First-principles data

At the r2SCAN+rVV10 level, Cu3NbS4 in Fmm2 shows a mass density of 4.41 g/cm^3, an E_hull (compound itself excluded from the hull) of 24 meV/atom and an atomisation energy per atom of 4.60 eV/atom.
At the PBE force theorem, Monte Carlo level, Ir4FeMn in P4/mmm, No. 123 (transition: Néel) shows an antiferromagnetic ordering temperature T_N (force theorem) of 698 K.
At the r²SCAN level, BaKSi4 in C2221, No. 20 shows a net magnetization of 0.00 Bohr magnetons per atom.
At the PBEsol level, BiZnF6 in R-3 shows a volume per atom of 17.0 A^3/atom.
According to r2SCAN+U, manganese tetraborate in R-3, No. 148 has a calculated band gap Eg of 4.84 eV.
At the r²SCAN level, SnNiFe in F-43m, No. 216 shows a formation energy of 0.01 eV/atom.
At the r2SCAN+U level, Fe4CoLiO8 in R3m, No. 160 shows a mass density of 4.72 g/cm^3.
According to r²SCAN, Li3Cr3Te4I4 in R3m has a mass density of 4.87 g/cm^3 and an atomisation energy per atom of 2.84 eV/atom.
According to r²SCAN, calcite lutetium borate has a volume per atom of 11.3 A^3/atom. When it is measured, the volume is 11.31 Å³/atom (diffraction).
According to r2SCAN+D4, S4P2F12 in P-1, No. 2 has a mass density of 2.76 g/cm^3 and an E_hull (compound itself excluded from the hull) of 3 meV/atom.
At the r²SCAN level, In3Co in P42/mnm, No. 136 shows a net magnetization of 0.00 Bohr magnetons per atom.
According to r²SCAN, VNb2C2 in Immm, No. 71 has a net magnetization of 0.00 Bohr magnetons per atom.